Simulation summary

| formula | space group | case | method | remark | result | lab value |
|---|---|---|---|---|---|---|
| L21 TiCu₂In | - | - | LDA | - | V/N 14 Å3/atom | volume = 15.05 Å³/atom (diffraction) |
| Y₂RuSi₂ | P4/mbm | - | HSE06 | - | V/N 19 Å3/atom | - |
| LiNbS3 | R3c | - | MS-B86bl | - | computed energy gap 1.1 eV | - |
| Ba₃FeBi₂O₉ | P3̄m1 | shear strain of +6.75% between the [112̄0] and [11̄00] directions | HISS | - | near-Fermi-level density of states (DOS, window half-width ≈ 0.4 eV) 0.058 states/eV per atom; spin polarisation in the vicinity of the Fermi level -37.70 %; largest local spin magnetic moment μ_spin 4.156 μB; energy relative to the unstrained structure 17.13 meV/atom; τ_shear 5.580 GPa | - |
| ordered NbAs₀.₂₅P₀.₇₅ | C2 | - | r2SCAN | - | minimum optical phonon frequency ω_min at the Γ point (imaginary modes negative) 149.5 cm-1 | - |
| ScGa₂AlN₄ | Cmmm | +2% (010) biaxial strain | HSE06 | - | V/N 10 Å3/atom | - |
| Ir₂Ni₄In₂BC | I4/mmm | - | optB86b-vdW | doubtful: it includes the strain energy of another functional's geometry | ΔE_f -0.1 eV atom⁻¹ | - |
| La4SeS3Cl4 | Pm | - | HISS+SOC | - | V/N 24 Å3/atom | - |
| hexagonal lithium peroxide | P6₃/mmc | - | HSE06 | doubtful: it includes the strain energy of another functional's geometry | ΔE_f -1.5 eV atom⁻¹ | formation enthalpy = -151.2 kcal/mol for Li2O2, or -1.639 eV/atom (298 K) |
| CsKPdC₂ | P3m1 | - | LDA | - | hole effective mass (harmonic mean over directions) 0.591 m₀; G_VRH 14.03 GPa; Hill Young's modulus E_H 37.65 GPa; elastic stiffness c11 36.96 GPa; elastic stiffness c12 22.96 GPa | - |
| silica | C222₁ | shear strain of +2.4% between the [100] and [010] directions | r2SCAN | - | mean nearest-neighbour (NN) spacing 1.607 angstrom; shortest center-to-vertex distance in the O coordination polyhedron 1.602 angstrom; longest O–neighbour distance in the first coordination sphere 1.615 angstrom | - |
| CdHgSe2 | Cm | +1.5% biaxial strain in the (001) plane, other dimensions held | r2SCAN | doubtful: the gap is so narrow that the bands may be crossed or inverted | computed energy gap 0.1 eV | - |